First-principles data

crystal, space group, case, functional, remark, conduction-band effective mass [m0], measured
Ga2InN3, No. 186, -, DFT-PBE, -, 0.07, -
PbSnO3, Pm-3m, on the lattice of PbTiO3, DFT-PBEsol, -, 0.31, -
AlBNAs, No. 187, -, DFT (LDA), -, 0.15, -
rhombohedral YOF, R-3m, +2.4% biaxial strain in the (0001) plane, mBJ, doubtful: the result may have an error that comes from the set-up or the analysis, 1.44, -
γ-CuI, F-43m, -, PBE+U, -, 0.18, electron mass = 0.3 m_e (quoted handbook value)
GeZr2O6, No. 5, -, DFT-PBEsol, -, 1.16, -
ordered Sn0.75Ge0.25O2, No. 12, "biaxial ε_∥ = +1.5%, (010) plane", DFT-PBEsol, -, 0.18, -
BiSb5Se9, -, sheet, LAK, -, 0.15, -
TaBiCa2O6, No. 87, -, DFT-r2SCAN, -, 0.67, -
ordered Na0.5Li0.5Ta0.5Nb0.5O3, No. 146, "ε_[1-100] = +1%, uniaxial", DFT-PBE, -, 1.08, -
SnPBr, No. 156, -, PBE+D3(BJ), -, 0.34, -
Mg2SnSe3, P-3m1, -, DFT (LDA), -, 0.25, -
ordered W0.25Mo0.75S1.5Se0.5, No. 8, "biaxial ε_∥ = +4.5%, (100) plane", GLLB-SC, -, 0.57, -
κ-Al2O3, -, "biaxial ε_∥ = +1%, (001) plane", r2SCAN+D3(BJ)-ATM, -, 0.39, -
HfZrS3Se, P3m1, -, PBE+D3(BJ), -, 0.50, -
scheelite ReNaO4, -, -, mBJ, -, 6.09, -
beta-Si3N4, P63/m, -, DFT (LDA), -, 0.50, "Si3N4 (amorphous): electron mass = 0.5 m_e (film, approximate value)"
Zn5MgO6, No. 156, "biaxial ε_∥ = +1%, (0001) plane", DFT-PBEsol, -, 0.18, -
AlCu2ScO4, No. 164, -, DFT-PBEsol, -, 0.60, -
TiSiC2, Cm, at 1.5 GPa, DFT-r2SCAN, doubtful, 4.86, -
ZrGeO4, Pmn21, -1.5% biaxial strain in the (100) plane, DFT-r2SCAN, -, 0.44, -
ordered Ba0.5Sr0.5ZrO3, No. 38, "ε_[001] = +2.4%, uniaxial", DFT (LDA), -, 0.51, -
ordered Ge0.5Sn0.5SSe, -, 2D sheet, DFT-PBE, doubtful: the gap is so narrow that the bands may be inverted, 0.32, -
AlLuP2, No. 156, -, DFT-PBE, -, 0.50, -
AlGaInP3, No. 8, -, DFT-PBE, -, 0.12, -
HfSn2GeN4, No. 8, "ε_[100] = +2.25%, uniaxial", DFT-PBE, -, 0.51, -
Al3AgLi2O6, No. 12, "biaxial ε_∥ = -1.6%, (001) plane", PBE+D3(BJ), -, 0.46, -
Cs2TeSe2, Cmc21, "+1.6% uniaxial strain along [010], other dimensions held", PW91, -, 0.55, -
ordered In0.75Ga0.25Te0.25Se0.75, No. 6, "biaxial ε_∥ = -1.5%, (001) plane", r2SCAN+D3(BJ), -, 0.14, -
ordered Ga0.4Al0.6As, No. 160, "biaxial ε_∥ = -4.5%, (10-10) plane", DFT (LDA), -, 0.12, -
spinel Sn3N4, Fd-3m, -, DFT-PBEsol, -, 0.10, -
ScBN2, R3m, -, DFT-PBE, -, 1.25, -